compound, symmetry, system, theory, remark, result, expt.
SrBi2ZrO6, R-3, -, optB88-vdW, -, calculated smallest direct gap 2.404 eV, -
Pb2MgSSe2, Imm2, -, PBEsol, -, hole mass (harmonic mean over directions) 0.205 m_e, -
In3Ga5P2As6, R3m, +0.8% isotropic strain within the (0001) plane, r2SCAN, -, lowest optical phonon at the zone centre (negative if imaginary) 27.54 cm⁻¹, -
CdZn3Se3Te, P3m1, -, PET-MAD-S 1.6 (machine-learned potential), -, formation energy -0.74 eV per atom, -
Al3InS6, Cm, +1% biaxial strain in the (001) plane, r2SCAN, without LO-TO splitting, highest zone-center phonon frequency 514 cm⁻¹, -
Y6Pd2LiAg3, I4mm, -, r2SCAN, without LO-TO splitting, highest zone-center phonon frequency 330 cm⁻¹, -
Ga3BP4, R3m, uniaxial strain ε = -1% along [0001], PBEsol, -, lowest optical phonon at the zone centre (negative if imaginary) 66.80 cm⁻¹, -
Cd5HgSSe5, R3, -, PET-MAD-S 1.6 (machine-learned potential), -, formation energy -0.69 eV per atom, -
ZrCo2Sb2, I4/mmm, -, PBEsol, -, transverse speed of sound in a polycrystal 1.823 km/s; elastic Debye temperature 236.8 K, -
wurtzite AlN, P63mc, +0.75% shear strain between [0001] and [1-100], PBEsol, -, calculated band gap 4.07 eV, "unstrained AlN (2H, P63mc): band gap = 6.2 eV (direct)"
LuScB2O6, R-3, -, MACE-MPA-0 (machine-learned potential), -, volume 10.8 Å³ per atom, -
SnGeO4, Cmmm, -, PBEsol, -, lowest optical phonon at the zone centre (negative if imaginary) 115.5 cm⁻¹, -
33R-silicon carbide, R3m, -, PBEsol, without LO-TO splitting, highest zone-center phonon frequency 944 cm⁻¹, "SiC (3-layer polytype, F-43m): highest zone-centre phonon = 795 cm⁻¹ (Raman)"
Hf2CTe, R-3m, -, r2SCAN-L, -, volume 17.8 Å³ per atom, -
BeZn2S2Se, P3m1, -, PET-MAD-S 1.6 (machine-learned potential), -, formation energy -0.98 eV per atom, -
LiGaSi, P6_3/mmc, -, PBEsol, -, volume 17.9 Å³ per atom, LiGaSi (F-43m): volume = 18.83 Å³/atom (diffraction)